Calculated properties

compound & space group & lab value & method & remark & result \\
\hline
orthorhombic EuLuAgTe$_3$ & Cmcm, orthorhombic & - & r²SCAN+rVV10 & the magnetic order is undecided & max. atomic moment 6.93 μB; magnetisation μ$_{0M}$ 0.47 T; energy advantage of parallel spin alignment over the best alternative arrangement 1 meV per magnetic atom \\
tetragonal Tl$_2$MnPdF$_6$ & P4/mmm, tetragonal & - & r²SCAN+U & - & magnetic moment per atom 0.00 μB/atom \\
rhombohedral Eu$_4$N$_2$HBr & R$\bar{3}$m, rhombohedral & - & r2SCAN meta-GGA & - & average volume per atom 19.8 A^3/atom \\
tetragonal BaPdF$_4$ & I4/mcm, tetragonal & density = 5.16 g/cm³ (KBrF4 type, X-ray) & HSE06 hybrid DFT & - & calculated E$_g$ (direct) 3.82 eV; ρ$_{calc}$ 5.05 g/cc; signed distance to the hull of all other phases (positive above) -25 meV atom⁻¹ \\
trigonal LiPF$_6$ & P312, trigonal & - & r2SCAN meta-GGA & - & average volume per atom 10.2 A^3/atom \\
YCu3Cr4O12 & Im-3 & - & r²SCAN+U & - & magnetic moment per atom 0.00 μB/atom \\
Rb2Ba2V3F12 & R-3m & - & r²SCAN+U & the magnetic order is undecided & max. atomic moment 2.26 μB; magnetisation μ$_{0M}$ 0.12 T; energy advantage of parallel spin alignment over the best alternative arrangement -20 meV per magnetic atom \\
orthorhombic Ge$_2$Te$_3$ & Fdd2, orthorhombic & - & r²SCAN+rVV10 & - & ρ$_{calc}$ 5.04 g/cc; signed distance to the hull of all other phases (positive above) 11 meV atom⁻¹; cohesive energy per atom 3.17 eV atom⁻¹ \\
triclinic SrCoMnThO$_6$ & P$\bar{1}$, triclinic & - & r²SCAN+U & - & magnetic moment per atom 0.60 μB/atom \\
rhombohedral La$_2$Zn$_9$Al$_8$ & R$\bar{3}$m, rhombohedral & - & r2SCAN meta-GGA & - & magnetic moment per atom 0.00 μB/atom \\
orthorhombic Sc$_2$V$_3$F$_{15}$ & Pmm2, orthorhombic & - & r²SCAN+U & - & energy advantage of parallel spin alignment over the best alternative arrangement -9.8 meV per magnetic atom \\
tetragonal SrReRhSi$_2$ & P4/nmm, tetragonal & - & r2SCAN meta-GGA & - & average volume per atom 18.2 A^3/atom \\
triclinic LiMg$_2$AuF$_8$ & P1, triclinic & - & HSE06 hybrid DFT & - & calculated E$_g$ (direct) 3.43 eV \\
tetragonal LiSiBO$_4$ & I$\bar{4}$, tetragonal & - & r2SCAN meta-GGA & - & optical dielectric constant calculated with r2SCAN 2.62 \\
V4O9 & Cm & - & r2SCAN meta-GGA & - & magnetic moment per atom 0.15 μB/atom \\
trigonal Si$_2$O$_3$ClF & P3, trigonal & - & vdW-DF-cx & - & exfoliation energy (E$_{exf}$) 8.1 meV/Å^2 \\
cubic La$_3$V$_4$O$_{12}$ & Im$\bar{3}$, cubic & - & DFT (PBE) & - & average volume per atom 12.0 A^3/atom \\
monoclinic CrVTeBr$_3$ & C2/m, monoclinic & - & r²SCAN+U+rVV10 & - & max. atomic moment 3.19 μB; magnetisation μ$_{0M}$ 0.44 T; spin polarization ratio at the Fermi energy (absolute value) 100 %; energy advantage of parallel spin alignment over the best alternative arrangement 5 meV per magnetic atom \\
cubic Fe$_5$Co$_3$ & Im$\bar{3}$m, cubic & - & DFT (PBE) & - & magnetic moment per atom 2.31 μB/atom \\
hexagonal BaRu$_2$O$_6$ & P6$_3$/mmc, hexagonal & - & r2SCAN meta-GGA & - & formation energy per atom -1.54 eV atom⁻¹ \\
monoclinic Ba$_2$Mn$_3$O$_8$ & C2/m, monoclinic & - & DFT (PBE) & - & ρ$_{calc}$ 5.25 g/cc; signed distance to the hull of all other phases (positive above) 74 meV atom⁻¹; cohesive energy per atom 5.22 eV atom⁻¹ \\
monoclinic BaLuScO$_4$ & C2/m, monoclinic & - & DFT (PBEsol) & - & average volume per atom 14.0 A^3/atom \\
rhombohedral Ti$_3$Pt$_3$Al$_2$ & R$\bar{3}$m, rhombohedral & - & r2SCAN meta-GGA & - & max. atomic moment 0.64 μB; magnetisation μ$_{0M}$ 0.24 T; spin polarization ratio at the Fermi energy (absolute value) 52 %; energy advantage of parallel spin alignment over the best alternative arrangement 10 meV per magnetic atom \\
tetragonal Y$_2$O$_2$Te & I4/mmm, tetragonal & - & HSE06 hybrid DFT & - & calculated E$_g$ (direct) 3.04 eV; ρ$_{calc}$ 5.88 g/cc; signed distance to the hull of all other phases (positive above) -102 meV atom⁻¹ \\
cubic Rb$_2$MgMnF$_6$ & Fm$\bar{3}$m, cubic & - & r2SCAN meta-GGA & - & max. atomic moment 4.26 μB; magnetisation μ$_{0M}$ 0.00 T; energy advantage of parallel spin alignment over the best alternative arrangement -1 meV per magnetic atom \\
cubic RbSbF$_6$ & Fm$\bar{3}$m, cubic & - & DFT (PBE) & - & formation energy per atom -2.55 eV atom⁻¹ \\
trigonal YBiTe$_3$ & P3m1, trigonal & YBiTe3 (Bi2Te2S type, R-3m): density = 6.7 g/cm³ (X-ray density) & rev-vdW-DF2 & - & ρ$_{calc}$ 6.49 g/cc; signed distance to the hull of all other phases (positive above) 28 meV atom⁻¹ \\
tetragonal TiW$_4$ & I4/mmm, tetragonal & - & DFT (PBE) & - & ρ$_{calc}$ 16.19 g/cc; cohesive energy per atom 7.83 eV atom⁻¹; density of states at the Fermi level 0.50 per eV per atom \\
hexagonal HfN & P6$_3$/mmc, hexagonal & HfN (Fm-3m): volume = 11.53 Å³/atom (diffraction) & r2SCAN meta-GGA & - & average volume per atom 11.6 A^3/atom \\
orthorhombic Cs$_2$LiVO$_4$ & Cmc2$_1$, orthorhombic & - & r2SCAN meta-GGA & - & ρ$_{calc}$ 4.26 g/cc; signed distance to the hull of all other phases (positive above) -28 meV atom⁻¹; cohesive energy per atom 4.82 eV atom⁻¹ \\
rhombohedral TiNbO$_2$ & R$\bar{3}$m, rhombohedral & - & DFT (PBE) & - & shear modulus of elasticity 110 GPa; elastic modulus (E) 285 GPa \\
tetragonal BaMnCuSb$_2$ & I$\bar{4}$m2, tetragonal & - & DFT (PBE) & - & formation energy per atom -0.40 eV atom⁻¹ \\